First-principles data

At the HISS level, SrZrO3 (C2/m) shows a computed minimum direct band gap of 6.147 eV. At the HSE level, Zn2SnGeN4 (I-4) (-1% uniaxial strain along [001]) shows a computed minimum direct band gap of 2.034 eV. At the DFT-LDA level, In5GaP5As (P3m1) (remark: doubtful: the gap is so narrow that the bands may be crossed or inverted) shows a computed minimum direct band gap of 0.041 eV. According to HISS+SOC, MgHg4STe4 (I-4m2) (at 6 GPa) has a computed minimum direct band gap of 0.870 eV. According to vdW-DF2, Mg3BN3 (P6_3/m) (at 9 GPa) has a computed minimum direct band gap of 3.149 eV. At the GGA-PBEsol level, cuprite (Cu2O) (+3% biaxial strain in the (111) plane) shows a computed minimum direct band gap of 0.485 eV. In the lab, unstrained Cu2O (cuprite, Pn-3m) shows a band gap of 2.17 eV. According to HSE, BiSeO (I4/mmm) (+2% uniaxial strain along [001], other dimensions held) has a computed minimum direct band gap of 1.268 eV. At the HSE level, Sn2As2Te5 (P-3m1) (+2% biaxial strain in the (0001) plane) shows a computed minimum direct band gap of 0.288 eV. At the GGA-PBEsol level, Pb4ZnS5 (I4) (on the lattice of Pb4CdS5) shows a computed minimum direct band gap of 1.098 eV. At the DD-RSH-CAM level, ordered In0.5Sc0.5N (I-42d) shows a computed minimum direct band gap of 3.563 eV. At the HSE12 level, InAl3AsP3 (R3m) shows a computed minimum direct band gap of 2.949 eV. At the N12-SX level, ordered Ga0.25Al0.75N (R3m) (at 8 GPa) shows a computed minimum direct band gap of 4.902 eV. Experiment gives Ga0.25Al0.75N (alloy, wurtzite, P63mc) a band gap of 5.25 eV (film, 300 K, deep-UV photoluminescence).